- NiAs-type cobalt monoantimonide: DFT (r2SCAN) cell volume per atom 17 Å^3/atom [measured: volume 17.03 Å³/atom (diffraction)]
- Co<sub>3</sub>AgPd<sub>2</sub>Sb<sub>6</sub> in No. 148: DFT-PBEsol cell volume per atom 18 Å^3/atom
- La<sub>3</sub>RuIn in No. 194: PET-OMat-S (machine-learned potential) cell volume per atom 31 Å^3/atom
- Sc<sub>6</sub>S<sub>5</sub> in No. 12: DFT-PBEsol cell volume per atom 18 Å^3/atom
- Ga<sub>2</sub>AlInAs<sub>2</sub>Sb<sub>2</sub> in No. 12: DFT-PBEsol cell volume per atom 28 Å^3/atom
- CrRu<sub>3</sub> in No. 187: r2SCAN+rVV10 cell volume per atom 13 Å^3/atom
- La<sub>2</sub>FeO<sub>4</sub> in No. 139: DFT-PBEsol cell volume per atom 13 Å^3/atom
- Ba<sub>2</sub>La<sub>2</sub>CoTe<sub>2</sub>O<sub>12</sub> in No. 148: r2SCAN+rVV10 cell volume per atom 14 Å^3/atom
- NiCuAl in No. 63: DFT (r2SCAN) cell volume per atom 12 Å^3/atom
- Cu2NiGeO5 in C2/m: DFT (r2SCAN) cell volume per atom 12 Å^3/atom
- La<sub>4</sub>Pt<sub>2</sub>Pd<sub>2</sub>AsP<sub>3</sub> in No. 44: DFT (r2SCAN) cell volume per atom 22 Å^3/atom
- TaNbWMo in No. 65: DFT (r2SCAN) cell volume per atom 17 Å^3/atom
- Mn5Os in P1: DFT (r2SCAN) cell volume per atom 11 Å^3/atom
- La<sub>2</sub>YGa<sub>6</sub> in No. 166: hybrid DFT (HSE06) cell volume per atom 23 Å^3/atom
- NiPdSi in No. 189: r2SCAN+rVV10 cell volume per atom 12 Å^3/atom
- CsRb<sub>2</sub>TcO<sub>4</sub> in No. 121: hybrid DFT (HSE06) cell volume per atom 22 Å^3/atom
- FeCoPdNi in No. 99: DFT-PBEsol cell volume per atom 12 Å^3/atom
- Ga<sub>4</sub>Al<sub>3</sub>InAs<sub>6</sub>Sb<sub>2</sub> in No. 8: DFT (r2SCAN) cell volume per atom 25 Å^3/atom
- Y<sub>2</sub>Ir<sub>3</sub>Rh in No. 166: DFT (LDA) cell volume per atom 17 Å^3/atom
- ScNbO4 in Cmmm: DFT (r2SCAN) cell volume per atom 12 Å^3/atom
- ScNiSi3 in Cmmm: r2SCAN+rVV10 cell volume per atom 15 Å^3/atom
- cesium hexafluorotitanate in No. 225: r2SCAN+D3(BJ)-ATM+SOC cell volume per atom 20 Å^3/atom [measured: Cs2TiF6 (P-3m1): volume 18.59 Å³/atom (295 K, diffraction)]
- Fe<sub>2</sub>Co<sub>5</sub> in No. 12: MEAM (force field) cell volume per atom 11 Å^3/atom
- Al2InGaTeSeS2 in Pm: AM05 cell volume per atom 28 Å^3/atom
- MnSn in P6/mmm: DFT-PBEsol cell volume per atom 18 Å^3/atom
- Hf<sub>4</sub>Ni<sub>7</sub>PdSn<sub>4</sub> in No. 215: BEEF-vdW cell volume per atom 16 Å^3/atom
- Sr<sub>3</sub>TaNbO<sub>8</sub> in No. 160: DFT (LDA) cell volume per atom 15 Å^3/atom
- HfRuCo<sub>4</sub> in No. 216: DFT-PBEsol cell volume per atom 12 Å^3/atom
- SrRuIrGa<sub>2</sub> in No. 119: PET-OMat-S (machine-learned potential) cell volume per atom 20 Å^3/atom
- CsHg<sub>2</sub>TlSe<sub>4</sub> in No. 23: DFT-PBEsol cell volume per atom 33 Å^3/atom
- Cd<sub>4</sub>ZnSTeSe<sub>3</sub> in No. 5: PET-MAD-S 1.6 (machine-learned potential) cell volume per atom 28 Å^3/atom
- SrCuBi in No. 187: PET-OMAD-S (machine-learned potential) cell volume per atom 27 Å^3/atom